Simulation summary

We ran HSE on AgBaCuGeS$_{3}$Se [P1] and found that its calculated bandgap energy is 2.01 eV.

We ran HSE06+D3(BJ) on Pt5S3Se5Te2 [P3m1] (-3% biaxial strain in the (0001) plane) (remark: doubtful: it relaxed to a cell whose proportions differ from the given one's by over 8%) and found that its DOS within ~0.4 eV of E$_{F}$ is 0.156 states/eV per atom, its E(ε) − E(0) is 20.23 meV/atom and its average of the two in-plane principal stresses (tension taken as positive) is -5.804 GPa.

When ordered Ta$_{0.5}$Nb$_{0.5}$N [Pmm2] is calculated with r²SCAN, the lowest optical phonon frequency at Γ (imaginary shown as negative) is 124.9 cm^-1.

We ran HISS+SOC on CaAuCu4 [F-43m] and found that its calculated bandgap energy is 0.00 eV.

We ran evGW@r2SCAN on BiCsLi$_{4}$RbSb [Pmm2] (at 8 GPa) and found that its calculated bandgap energy is 2.19 eV.

When PbSSeSn [R3m] is calculated with r²SCAN (remark: doubtful), the c-axis lattice parameter is 20.77 Å, the mean nearest-neighbour distance is 2.964 Å, the shortest bond length from S to its first coordination sphere is 2.932 Å and the longest S–X distance (X = first-shell neighbor) is 2.989 Å.

When Ba2Cl5 [Ibam] is calculated with GGA-PBEsol (remark: without LO-TO splitting), the ω$_{max}$(Γ) is 221 cm^-1.

When AlPbO$_{3}$ (aluminum lead oxide) [P-31m] is calculated with MACE-MPA-0 (machine-learned potential), the volume per atom is 16.3 Å³ per atom.

When RbNa2TeH [P4/mmm] is calculated with GGA-PBEsol, the hole conductivity effective mass (directional harmonic mean) is 0.619 m_0, the modulus of rigidity (Hill average) is 12.46 GPa, the Hill-averaged Young's modulus is 31.04 GPa, the C$_{11}$ is 37.04 GPa and the C$_{12}$ is 22.81 GPa.

When CSiW$_{2}$ [Pmm2] is calculated with LAK, the calculated bandgap energy is 0.00 eV.

We ran r²SCAN on ordered La$_{3}$N$_{2}$Se$_{0.5}$S$_{0.5}$ [C2/m] and found that its calculated bandgap energy is 0.00 eV.

When HNaSZn [R-3m] is calculated with MS0, the formation energy per atom is -0.70 eV/atom.

We ran GGA-PBEsol on the Zr-Co-Pd compound Zr$_{4}$CoPd [P4/mmm] and found that its lowest optical phonon frequency at Γ (imaginary shown as negative) is 64.65 cm^-1.

In the lab, LuPd (Pm-3m) shows a volume of 20.04 Å³/atom (diffraction). When the Lu-Pd compound LuPd [Cmcm] is calculated with r2SCAN+SOC, the volume per atom is 20.8 Å³ per atom.

We ran TPSS on TiMoCu$_{2}$Ge$_{4}$ (titanium molybdenum copper germanide) [P4mm] (remark: doubtful: it includes the strain energy of another functional's geometry) and found that its formation energy per atom is -0.24 eV/atom.

We ran PBEsol+D3 on Cd2AsI [I-42d] and found that its C$_{33}$ is 57.58 GPa, its C$_{44}$ is 12.29 GPa, its Poisson's ratio (Hill) is 0.408, its longitudinal wave velocity of the polycrystalline aggregate is 3.159 km s⁻¹, its S-wave velocity of the polycrystalline material is 1.246 km s⁻¹ and its Debye temperature from elastic wave velocities is 133.5 K.

When the Mg-Ga compound MgGa [P-6m2] is calculated with WC, the calculated bandgap energy is 0.00 eV.

When LaPt$_{3}$P (lanthanum platinum phosphide) [P4mm] is calculated with GGA-PBEsol, the C$_{33}$ is 296.2 GPa, the C$_{44}$ is 74.67 GPa, the direction-averaged ω$_{p}$ is 3.727 eV, the ab-plane unscreened plasma frequency is 3.619 eV, the Drude plasma energy ħω_p along the c axis is 3.934 eV and the orientationally averaged ρλ figure of merit is 16.57 10⁻¹⁶ Ω m².

We ran vdW-DF-C09 on ordered Mg$_{0.2}$Hg$_{0.4}$Zn$_{0.4}$Se [I-4m2] and found that its calculated bandgap energy is 0.35 eV.

When ordered Pt$_{2}$Ge$_{0.5}$Si$_{0.5}$ [P4/mmm] is calculated with GGA-PBEsol, the unit cell dimension a is 3.934 Å, the c-axis lattice parameter is 6.159 Å, the D$_{calc}$ is 15.35 g/cm^3 and the mean nearest-neighbour distance is 2.471 Å.

We ran LDA on ordered MgSi$_{0.5}$Ge$_{0.5}$Sb$_{2}$ [I-4] and found that its calculated bandgap energy is 0.57 eV.

When the Eu-Zn compound EuZn [P4/mmm] is calculated with HSE, the DOS within ~0.4 eV of E$_{F}$ is 0.577 states/eV per atom and the maximum local spin moment is 7.017 μ_B.

When YCuOSe [P4/nmm] is calculated with MACE-MPA-0 (machine-learned potential), the modulus of rigidity (Hill average) is 24.77 GPa, the Hill-averaged Young's modulus is 66.16 GPa, the C$_{11}$ is 146.6 GPa, the C$_{12}$ is 41.96 GPa, the C$_{13}$ is 41.21 GPa and the C$_{33}$ is 83.03 GPa.

We ran r²SCAN on the Mg-Pd-Ga compound Mg$_{2}$Pd$_{2}$Ga [Immm] and found that its unit cell dimension a is 4.059 Å, its cell parameter along the b axis is 5.542 Å, its c-axis lattice parameter is 7.705 Å, its D$_{calc}$ is 6.346 g/cm^3 and its mean nearest-neighbour distance is 2.594 Å.